First-principles data

B11 TiAu [P4/nmm], +1.5% biaxial strain in the (110) plane
functional: r²SCAN
density of states within about 0.2 eV of the Fermi level: 0.505 states/eV per atom
mean Fermi velocity: 4.194 10⁵ m/s
energy relative to the unstrained cell: 6.518 meV/atom
mean in-plane stress, positive in tension: 4.268 GPa

Co3Pd4Ni [Pmm2], +1% uniaxial strain along [010], other dimensions held
functional: GGA-PBEsol
density of states within about 0.2 eV of the Fermi level: 1.193 states/eV per atom
spin polarisation near the Fermi level: -77.02 %
largest spin moment on one atom: 2.001 μB
energy relative to the unstrained cell: 1.452 meV/atom
uniaxial stress, positive in tension: 3.479 GPa

Ni3N [P6322]
functional: SCAN
density of states within about 0.2 eV of the Fermi level: 0.556 states/eV per atom

Sn$_4$Ir$_5$Hf [P4/mmm, No. 123]
functional: GGA-PBEsol
remark: doubtful
density of states within about 0.2 eV of the Fermi level: 0.629 states/eV per atom

GaCu$_6$Pt [P$\bar{6}$m2, No. 187]
functional: WC
remark: doubtful
density of states within about 0.2 eV of the Fermi level: 0.326 states/eV per atom

Zr2Al3 [Fdd2], -3% biaxial strain in the (001) plane, other dimensions held
functional: rVV10
density of states within about 0.2 eV of the Fermi level: 0.546 states/eV per atom
energy relative to the unstrained cell: 30.66 meV/atom
mean in-plane stress, positive in tension: -9.453 GPa

W$_7$Ti$_2$ [P$\bar{3}$m1, No. 164], +3.6% uniaxial strain along [1-100], other dimensions held
functional: GGA-PBEsol
density of states within about 0.2 eV of the Fermi level: 0.711 states/eV per atom
energy relative to the unstrained cell: 21.41 meV/atom
uniaxial stress, positive in tension: 12.11 GPa

Ru$_3$AgNi$_2$Pt$_2$ [I4mm, No. 107]
functional: AM05
density of states within about 0.2 eV of the Fermi level: 1.589 states/eV per atom

chromium mononitride [P6$_3$/mmc, No. 194], -3% uniaxial strain along [1-100]
functional: r²SCAN
density of states within about 0.2 eV of the Fermi level: 0.653 states/eV per atom
energy relative to the unstrained cell: 13.84 meV/atom
uniaxial stress, positive in tension: -18.30 GPa

CuCo$_3$Nb$_2$ [R$\bar{3}$m, No. 166]
functional: r2SCAN+SOC
density of states within about 0.2 eV of the Fermi level: 1.245 states/eV per atom

Ir4Ag3 [I4/mmm]
functional: HSE
density of states within about 0.2 eV of the Fermi level: 0.427 states/eV per atom

Hg2ZnS2Se [I4mm], on the lattice of Cd2ZnS2Se
functional: DFT-LDA
density of states within about 0.2 eV of the Fermi level: 0.338 states/eV per atom

VZr$_4$O$_3$N$_2$ [R$\bar{3}$m, No. 166]
functional: r²SCAN
density of states within about 0.2 eV of the Fermi level: 0.303 states/eV per atom
largest spin moment on one atom: 2.239 μB

Ni$_3$Pd$_3$Pt$_2$ [Pmmm, No. 47]
functional: r²SCAN
density of states within about 0.2 eV of the Fermi level: 0.962 states/eV per atom
spin polarisation near the Fermi level: -58.91 %
largest spin moment on one atom: 1.036 μB

CuPd [R$\bar{3}$m, No. 166], at 6 GPa
functional: DFT-LDA
density of states within about 0.2 eV of the Fermi level: 0.432 states/eV per atom
mean Fermi velocity: 6.824 10⁵ m/s

Co$_7$Fe [Pmmm, No. 47]
functional: GAM
density of states within about 0.2 eV of the Fermi level: 1.048 states/eV per atom
spin polarisation near the Fermi level: -76.71 %
largest spin moment on one atom: 2.809 μB

Ni$_2$Ru$_3$ [R$\bar{3}$m, No. 166]
functional: DFT-LDA
density of states within about 0.2 eV of the Fermi level: 1.468 states/eV per atom
spin polarisation near the Fermi level: -18.08 %
largest spin moment on one atom: 0.277 μB

W$_2$GeSi$_3$ [Cm, No. 8]
functional: r²SCAN
density of states within about 0.2 eV of the Fermi level: 0.082 states/eV per atom

Al$_2$Li$_3$La [P6/mmm, No. 191]
functional: vdW-DF-cx
density of states within about 0.2 eV of the Fermi level: 0.730 states/eV per atom

Sc2ZrTiCo4 [P4/mmm], +1.2% biaxial strain in the (100) plane
functional: r²SCAN
remark: doubtful
density of states within about 0.2 eV of the Fermi level: 0.391 states/eV per atom
spin polarisation near the Fermi level: 58.80 %
largest spin moment on one atom: 1.305 μB
energy relative to the unstrained cell: 3.258 meV/atom
mean in-plane stress, positive in tension: 2.857 GPa

AgBaBr$_6$ [C2/m, No. 12]
functional: GGA-PBEsol
density of states within about 0.2 eV of the Fermi level: 0.360 states/eV per atom

Cr$_3$Ti$_2$Sc [P4/mmm, No. 123]
functional: r²SCAN
remark: not the ground state
density of states within about 0.2 eV of the Fermi level: 0.890 states/eV per atom
spin polarisation near the Fermi level: -78.13 %
largest spin moment on one atom: 2.359 μB

Cu$_4$PtNb [F$\bar{4}$3m, No. 216], +2.4% biaxial strain in the (001) plane
functional: DFT-LDA
density of states within about 0.2 eV of the Fermi level: 0.603 states/eV per atom

Ga$_2$AgCuTa$_4$ [Pm, No. 6]
functional: HSE
density of states within about 0.2 eV of the Fermi level: 0.323 states/eV per atom

GaZn$_3$Au$_4$Ca$_2$ [P$\bar{4}$m2, No. 115]
functional: GGA-PBEsol
remark: doubtful
density of states within about 0.2 eV of the Fermi level: 0.415 states/eV per atom

1T-palladium ditelluride, +1.5% shear strain between [0001] and [1-100]
functional: HSE
density of states within about 0.2 eV of the Fermi level: 0.371 states/eV per atom
mean Fermi velocity: 6.670 10⁵ m/s
energy relative to the unstrained cell: 0.572 meV/atom
shear stress: 0.440 GPa

tungsten disulphide [R$\bar{3}$m, No. 166]
functional: rev-vdW-DF2
density of states within about 0.2 eV of the Fermi level: 0.388 states/eV per atom
mean Fermi velocity: 4.522 10⁵ m/s

B20 manganese monogermanide, +2% biaxial strain in the (111) plane
functional: GGA-PBEsol
density of states within about 0.2 eV of the Fermi level: 0.602 states/eV per atom
spin polarisation near the Fermi level: 2.26 %
largest spin moment on one atom: 2.081 μB
energy relative to the unstrained cell: 8.098 meV/atom
mean in-plane stress, positive in tension: 5.217 GPa
measured: unstrained MnGe (B20, P213): ordered moment = 1.81 μB (for Mn, neutron powder diffraction)

Mn2In [Cmcm]
functional: GGA-PBEsol
remark: not the ground state
density of states within about 0.2 eV of the Fermi level: 0.806 states/eV per atom
spin polarisation near the Fermi level: -7.85 %
largest spin moment on one atom: 2.971 μB

RuAg2Cu3 [P3m1]
functional: r2SCAN-L
density of states within about 0.2 eV of the Fermi level: 0.540 states/eV per atom
spin polarisation near the Fermi level: 5.61 %

BaSrCo4C4 [I422], on the lattice of SrCaCo4C4
functional: GGA-PBEsol
density of states within about 0.2 eV of the Fermi level: 0.539 states/eV per atom

Pt2Se3 [R-3m], -2% biaxial strain in the (0001) plane
functional: r2SCAN+D3(BJ)
density of states within about 0.2 eV of the Fermi level: 0.231 states/eV per atom
energy relative to the unstrained cell: 9.810 meV/atom
mean in-plane stress, positive in tension: -3.863 GPa